Zn2PtGa [F-43m] by LDA -> formation energy from the elements -0.26 eV atom⁻¹
Sc2GaAlN4 [P3m1] by LAK -> calculated minimum direct band gap 3.637 eV
FeSi-type OsSi, -2% (111) biaxial strain by PBE -> calculated minimum direct band gap 0.528 eV; vs measured: unstrained OsSi (cubic FeSi type, P213): band gap 0.34 eV (300 K)
Au2In [I4/mmm] by rev-vdW-DF2 (remark: doubtful) -> average band velocity magnitude at EF 10.98 10⁵ m/s
GeSi2O6 [C222], at 4 GPa by rigid-ion Morse (force field) -> volume per atom 14.5 Å³/atom
B3AlIn2N6 [P31m] by r2SCAN -> direction-averaged hole mass mh (harmonic mean) 0.659 m0
Sn5Ge11 [P3m1], at 2 GPa by r2SCAN -> volume change -3.116 %
LiLaW2O8 [I-4] by r2SCAN -> calculated bandgap 4.42 eV
AgLa4LiO8 [Cmmm] by vdW-DF-cx -> volume per atom 13.7 Å³/atom
KLiAgI3 [Pmm2] by PBE+D3 -> volume per atom 35.9 Å³/atom
Ge2Si5C5 [P3m1] by r²SCAN+rVV10 -> length of lattice vector a 2.968 Å, c-axis lattice parameter 19.63 Å, crystal density 3.835 g/cm^3, mean nearest-neighbour distance 1.911 Å, minimum first-shell distance around C 1.786 Å, distance from C to its farthest first-shell neighbor 2.062 Å
Co9Mn2Dy3B4 [P6/mmm] by PBE -> length of lattice vector a 5.078 Å, c-axis lattice parameter 9.666 Å
MoTaN2 [P-6m2] by PBEsol -> orientationally averaged ρλ figure of merit 8.748 10⁻¹⁶ Ω m², in-plane ρλ product 9.085 10⁻¹⁶ Ω m², ρ × λ parallel to the c axis 8.142 10⁻¹⁶ Ω m², isotropic Poisson ratio (VRH) 0.269, vL (polycrystal) 7.166 km/s, shear sound speed (polycrystalline) 4.026 km/s
Sb4S3Se3 [Pmc2_1], [001] axis strained by +3.6%, remaining dimensions unchanged by HSE06@PBE (remark: doubtful: the step to a band edge, which was taken from another method's bands, may not hold here) -> calculated minimum direct band gap 1.431 eV; vs measured: Sb4S3Se3 (alloy, Pnma): band gap 1.33 eV (nanostructure, optical absorption)
NiAs-type CuSn, under uniaxial strain of -3% in the [0001] direction by PBE -> DOS near EF (about ±0.2 eV) 0.315 states/eV per atom, average band velocity magnitude at EF 11.74 10⁵ m/s
VZr2N3 [P-3m1] by WC (remark: doubtful) -> volume per atom 10.8 Å³/atom